First-principles data

| Formula | Space group | Case | Theory | Remark | Theoretical E<sub>g</sub> (direct) [eV] | observed |
|---|---|---|---|---|---|---|
| InGaAlSb<sub>3</sub> | No. 156 | - | hybrid DFT (HSE06) | - | 0.538 | - |
| Mg<sub>2</sub>SiSeS<sub>3</sub> | No. 1 | - | DFT (r2SCAN) | - | 3.414 | - |
| α-Sn | Fd-3m | +2.4% biaxial strain in the (001) plane, other dimensions held | hybrid DFT (HSE06) | doubtful | 0.208 | unstrained Sn (α (gray tin), Fd-3m): band gap 0.0 eV (zero-gap) |
| Li2YScSeS3 | Pm | - | evGW0@r2SCAN | - | 3.436 | - |
| zinc-blende InSb | F-43m | at 2 GPa | B1WC | - | 0.586 | InSb (zincblende, F-43m) at ambient pressure: band gap 0.17 eV (300 K) |
| Cd6ZnSe7 | R3m | - | DFT (r2SCAN) | - | 1.056 | - |
| Mo2SSe2Te | Pm | +2% biaxial strain in the (001) plane, other dimensions held | HISS | - | 1.735 | - |
| Zr<sub>3</sub>S<sub>4</sub>Se<sub>2</sub> | No. 156 | - | hybrid DFT (HSE06) | - | 1.829 | - |
| ordered Mg<sub>0.75</sub>Hg<sub>0.25</sub>Se<sub>0.5</sub>Te<sub>0.5</sub> | No. 160 | - | DFT-LDA | - | 0.356 | - |
| SrSnSeO6 | P312 | on the lattice of CaSnSeO6 | r2SCANh | - | 4.302 | - |
| BeZnSe<sub>2</sub> | No. 115 | - | DD-r2SCANH | - | 3.942 | - |
| SbNbO4 | Cmc21 | +1.6% biaxial strain in the (001) plane | r2SCAN+SOC | - | 2.754 | unstrained SbNbO4 (Pna21): band gap 3.1 eV (powder, diffuse reflectance) |
| emplectite CuBiS<sub>2</sub> | - | - | sX-LDA | - | 1.425 | band gap 1.65 eV |
| SrAg<sub>2</sub>Te<sub>2</sub> | No. 164 | - | AM05 | - | 0.955 | - |
| InGa<sub>2</sub>BAs<sub>4</sub> | No. 160 | (0001)-plane biaxial strain: -1.6% | HISS | doubtful | 0.485 | - |
| Sr<sub>2</sub>Ta<sub>2</sub>O<sub>7</sub> | No. 63 | - | hybrid DFT (HSE06) | - | 4.462 | band gap 4.6 eV (powder) |